First-principles data

Within PBE, the Rbᵢ (q = 0) defect in Cs₂Rb₂Cl₃Br (Pmm2) (biaxially strained by +0.8% in the (100) plane (tetragonal {110}), cell of 32 atoms) (remark: doubtful: the moment doesn't fit the electron count, so bands are partly filled on this k-mesh) is found to have a total spin magnetic moment of the cell of 0.750 Bohr magnetons and a max. atomic spin moment ms of 0.038 Bohr magnetons. SnGe₉ (Cm) was studied in AM05, where its density of states N(E) averaged over approximately EF ± 0.4 eV equals 0.058 states/eV per atom. The S_N defect (next to 1 Ge and 2 Si) in GeSiN₂O (P2₁) (25% S substitution) was studied in PBE+rVV10L, where its calculated largest gap near EF equals 1.122 eV and its calculated E_LUMO − E_HOMO equals 0.000 eV. A two-dimensional (2D) nanosheet of Bi₄S₃Se₃ (C2/m) (number of layers: 2) was studied in PBE+D3(BJ), where its average nearest-neighbor distance ⟨dNN⟩ equals 2.812 Å, its out-of-plane distance between the outermost atoms equals 16.33 Å and its average interlayer spacing equals 9.384 Å. A neutral Si vacancy (site 1 of 2) in HfSnSi2O8 (I-4m2) (36-atom cell) was studied in PBE, where its total spin magnetic moment of the cell equals 4 Bohr magnetons and its max. atomic spin moment ms equals 0.702 Bohr magnetons. L10 PtMn was studied in LDA (remark: not the ground state), where its magnetization M equals 2.15 Bohr magnetons per atom. Within PBEsol, the Pt_Ag defect in KMo₂AgC₂ (P6̄m2) (1 of 4 replaced) (remark: doubtful: it includes the strain energy of another functional's geometry) is found to have a ΔE_sub of -0.78 eV. Within PBE, InGa2AlO6 (Cm) is found to have a lattice parameter a of 12.74 Å, a cell length b of 3.139 Å and a length of lattice vector c of 5.962 Å. RuNiSi₄(100) surface (C2/m) (film thickness 6.3 Å) was studied in LDA (remark: doubtful: it includes the strain energy of another functional's geometry), where its surface energy γ equals 1.59 J m-2. Within PBE, the V_Ni (q = 0) defect (next to 4 Ni) in tau-Ni₂₃B₆ (29-atom host supercell, B-rich regime) is found to have a formation energy of 0.71 eV. orthorhombic zinc silicon nitride(100) surface (film thickness 10.5 Å) was studied in HSE06@PBE, where its calculated energy band gap equals 3.45 eV. The Ni_Co (q = 0) defect in CoNiGe₂ (Pmn2₁) (supercell size: 32 atoms) was studied in PBE, where its density of states N(E) averaged over approximately EF ± 0.4 eV equals 0.410 states/eV per atom. HfCoNiSi₂(100) surface (I4̄m2) (film thickness 5.6 Å) was studied in PBE, where its average nearest-neighbor distance ⟨dNN⟩ equals 2.336 Å, its film thickness t from the outermost nuclear positions equals 4.189 Å and its min. internuclear distance equals 2.192 Å. Within PBE, TiNiSi₄(112̄0) surface (R3̄m) (film thickness 5.5 Å) is found to have an average nearest-neighbor distance ⟨dNN⟩ of 2.349 Å, a film thickness t from the outermost nuclear positions of 3.816 Å and a min. internuclear distance of 2.278 Å. Within PBEsol, the Hg_Li (q = 0) defect in LiHg₃ (P6₃/mmc) (supercell size: 24 atoms) (remark: doubtful) is found to have a density of states N(E) averaged over approximately EF ± 0.4 eV of 0.276 states/eV per atom. Within PBE, the V_O (q = 0) defect in zircon-type hafnium(IV) silicate (supercell size: 36 atoms) is found to have an average outward displacement of the defect's nearest neighbors of -0.219 Å and a maximum atomic displacement in the host lattice of 0.229 Å. Zn₅SSe₃Te (Imm2) was studied in SevenNet-l3i5 (machine-learned potential) (remark: without LO-TO splitting), where its highest-frequency Γ mode without LO–TO splitting equals 270 cm^-1. Within PBE, stishovite (SiO2) (P42/mnm) is found to have a calculated largest gap near EF of 5.604 eV and a calculated E_LUMO − E_HOMO of 5.604 eV. In the lab, it shows an optical gap of 8.75 eV (single crystal, 290 K, optical absorption threshold). ZrTi₂(101̄0) surface (P6/mmm) (film thickness 8.1 Å) was studied in PBE, where its density of states N(E) averaged over approximately EF ± 0.2 eV equals 1.704 states/eV per atom. Within PBEsol, the Ga_Ni defect in NiAs-type nickel monotelluride (P6₃/mmc) (+0.5% biaxial strain in the (0001) plane, 1/16 doping) is found to have a density of states N(E) averaged over approximately EF ± 0.4 eV of 0.617 states/eV per atom. A neutral W-on-Mo antisite (next to 6 S) in WMoS2Te2 (P3m1) (36-atom cell, from the pure elements) was studied in MACE-MPA-0+D3(BJ) (machine-learned potential), where its formation energy equals 0.19 eV. BaZrGe₂(100) surface (Pmn2₁) (film thickness 5.8 Å) was studied in PBE, where its electron work function equals 2.94 eV. NbSi₃C₄ (P3m1) was studied in PBEsol, where its density of states N(E) averaged over approximately EF ± 0.4 eV equals 0.314 states/eV per atom. Within HSE06, the Cd_Ga defect (site 3 of 4) in Ga₄SeS₃ (P3m1) (1 of 16 replaced) (remark: doubtful) is found to have a total spin magnetic moment of the cell of 0.500 Bohr magnetons and a max. atomic spin moment ms of 0.081 Bohr magnetons.